Crystal & Symmetry & Case & measured & Functional & Remark & Bulk modulus [GPa] \\
\hline
O4 Sb1 Ta1 & No. 31 & - & - & PBEsol & - & 72 \\
Mo1 S8 Ta1 W2 & No. 156 & - & - & GFN1-xTB (tight binding) & doubtful: it relaxed to a cell whose proportions differ from the given one's by over 8% & 60 \\
wurtzite ZnS & P63mc & - & bulk modulus 76.4 GPa (single crystal) & PBE+D3(BJ) & - & 76 \\
wurtzite BN & - & - & bulk modulus 400 GPa (wurtzite, 300 K) & PBE & - & 373 \\
K3 Nb1 O9 Ta2 & No. 123 & - & - & MACE-MPA-0 (machine-learned potential) & - & 170 \\
half-Heusler ThPtSn & - & - & - & SevenNet-l3i5 (machine-learned potential) & - & 99 \\
SrCaHf2O6 & P4/mmm & - & - & SevenNet-0 (machine-learned potential) & - & 167 \\
Al1 Mo4 Se8 & No. 216 & - & - & MACE-MPA-0 (machine-learned potential) & - & 83 \\
AlSb & F-43m & on the lattice of GaSb & unstrained AlSb (F-43m): bulk modulus 59.3 GPa (single crystal, 300 K) & optB86b-vdW & - & 56 \\
TiN & Fm-3m & on the lattice of HfN & unstrained TiN (Fm-3m): bulk modulus 282 GPa (powder, radial X-ray diffraction in a diamond-anvil cell at 54.7 degrees) & optB88-vdW & - & 107 \\
Mo1 N3 Zr2 & No. 71 & - & - & SevenNet-l3i5 (machine-learned potential) & - & 257 \\
Sn3 Zr5 & No. 193 & - & - & PET-OMat-S (machine-learned potential) & - & 100 \\
Ru1 Si2 & No. 225 & fixed CoSi$_2$ cell & - & PET-OMat-S (machine-learned potential) & - & 358 \\
Al1 Ga3 N3 P1 & No. 156 & - & - & PET-MAD-S 1.6 (machine-learned potential) & - & 144 \\
F1 P1 Sn1 Zn1 & No. 123 & - & - & r2SCAN & - & 53 \\
As2 Cd1 Si1 & No. 39 & - & - & PET-OMAD-S (machine-learned potential) & - & 62 \\